DFT results

rVV10 run on SnTiSr2O6 in Fm-3m, No. 225 finished: calculated minimum vertical band gap = 3.095 eV
PBEsol+D3(BJ) run on KF in Fm-3m, +3.6% biaxial strain in the (111) plane finished: calculated minimum vertical band gap = 6.157 eV [measured: unstrained KF (Fm-3m): band gap 10.8 eV]
optB88-vdW run on LaLuF6 in P2/m finished: calculated minimum vertical band gap = 6.424 eV
HSEsol run on Zn3As2 in P42/nmc, on the lattice of Zn3P2 (remark: doubtful: a control may not isolate what it is meant to, or may not be quite as described) finished: calculated minimum vertical band gap = 0.683 eV [measured: unstrained Zn3As2 (I41/acd): band gap 1.0 eV]
PBEsol+D3(BJ) run on B4AlNAs4 in R3m, on the lattice of B4AlNP4 finished: calculated minimum vertical band gap = 1.292 eV
HSE06@PBE run on ordered Ge0.25Si0.75 in Imm2, No. 44 finished: calculated minimum vertical band gap = 1.146 eV
GW (G₀W₀@PBE) run on TiHfPb2O6 in P4mm, No. 99 finished: calculated minimum vertical band gap = 3.538 eV
GGA-PBE run on bismuth chloride, sheet, in-plane uniaxial ε = +1.6%, ⊥ shortest lattice translation, other dimensions kept constant finished: calculated minimum vertical band gap = 3.324 eV